{"compound": "Al3B5P8", "space_group": "P3m1, No. 156", "method": "PBE+D3(BJ)", "cell volume per atom [Å3/atom]": 14}
{"compound": "ZrNbN2", "space_group": "P3m1, No. 156", "method": "DFT-PBE", "cell volume per atom [Å3/atom]": 14}
{"compound": "HfMn3Fe3SiGe5", "space_group": "P2, No. 3", "system": "biaxially strained by +0.8% in the (100) plane", "method": "DFT-PBEsol", "cell volume per atom [Å3/atom]": 13}
{"compound": "CuGaSn2O6", "space_group": "Pmm2, No. 25", "method": "DFT-PBEsol", "cell volume per atom [Å3/atom]": 12}
{"compound": "B1 TaC", "system": "at a pressure of 3 GPa", "method": "DFT-PBEsol", "cell volume per atom [Å3/atom]": 11, "observed": "TaC (Fm-3m) at ambient pressure: volume = 11.04 Å³/atom (diffraction)"}
{"compound": "PbSiC2", "space_group": "R3m, No. 160", "method": "LAK", "cell volume per atom [Å3/atom]": 15}
{"compound": "LaRhGe3", "space_group": "I4mm, No. 107", "system": "biaxially strained by +2% in the (001) plane", "method": "PET-OMAD-S (machine-learned potential)", "cell volume per atom [Å3/atom]": 20}
{"compound": "Ba6SnSiO10", "space_group": "I-42m, No. 121", "method": "MACE-MPA-0 (machine-learned potential)", "cell volume per atom [Å3/atom]": 18}
{"compound": "cubic PbTiO3", "method": "revPBE", "cell volume per atom [Å3/atom]": 13, "observed": "PbTiO3 (P4mm): volume = 12.67 Å³/atom (158 K, diffraction)"}
{"compound": "ordered Zr0.25Ti0.75O2", "space_group": "P2/m, No. 10", "system": "biaxially strained by -2% in the (010) plane", "method": "GFN1-xTB (tight binding)", "cell volume per atom [Å3/atom]": 10}
{"compound": "PdNiSn2", "space_group": "Pmn21", "method": "DFT-PBEsol", "cell volume per atom [Å3/atom]": 18}
{"compound": "Tl3Cl2I", "space_group": "P-6m2, No. 187", "method": "MACE-MPA-0 (machine-learned potential)", "cell volume per atom [Å3/atom]": 38}
{"compound": "Nb5N6", "space_group": "P6_3/mcm, No. 193", "system": "biaxially strained by +3% in the (11-20) plane", "method": "PET-OMat-S (machine-learned potential)", "cell volume per atom [Å3/atom]": 12, "observed": "unstrained Nb5N6 (P63/mcm): volume = 11.02 Å³/atom (diffraction)"}
{"compound": "ScTaO4", "space_group": "Cmmm, No. 65", "method": "DFT (LDA)", "cell volume per atom [Å3/atom]": 11}
{"compound": "PtNiGe2", "space_group": "P2_1/m, No. 11", "system": "biaxially strained by -1.5% in the (001) plane", "method": "DFT-PBEsol", "cell volume per atom [Å3/atom]": 15}
{"compound": "Hf6AlC7", "space_group": "R-3m, No. 166", "method": "DFT-PBEsol", "cell volume per atom [Å3/atom]": 12}
{"compound": "NiPt", "space_group": "P-6m2", "method": "DFT-PBEsol", "cell volume per atom [Å3/atom]": 13}
{"compound": "ZnSn3O4", "space_group": "P4mm, No. 99", "system": "at a pressure of 3 GPa", "method": "PBE+D3(BJ)", "cell volume per atom [Å3/atom]": 16}
{"compound": "RuCo3Cu2", "space_group": "Pmmm, No. 47", "method": "DFT-PBEsol", "cell volume per atom [Å3/atom]": 11}
{"compound": "CdZnC4N4S4", "space_group": "I-4, No. 82", "system": "biaxially strained by -1.2% in the (001) plane", "method": "DFT-PBEsol", "cell volume per atom [Å3/atom]": 20}
{"compound": "Ba3GaPO7", "space_group": "P6_3mc, No. 186", "method": "DFT (r2SCAN)", "cell volume per atom [Å3/atom]": 18}
{"compound": "Co2Pt2VGe", "space_group": "P-6m2, No. 187", "method": "MACE-MPA-0 (machine-learned potential)", "cell volume per atom [Å3/atom]": 14}
{"compound": "Cd3PBi", "space_group": "Cmme, No. 67", "system": "at a pressure of 0.5 GPa", "method": "SevenNet-0 (machine-learned potential)", "remark": "doubtful: it relaxed to a cell whose proportions differ from the given one's by over 8%", "cell volume per atom [Å3/atom]": 27}
{"compound": "HgZnSe2", "space_group": "P3m1", "method": "PBEsol+U", "cell volume per atom [Å3/atom]": 26}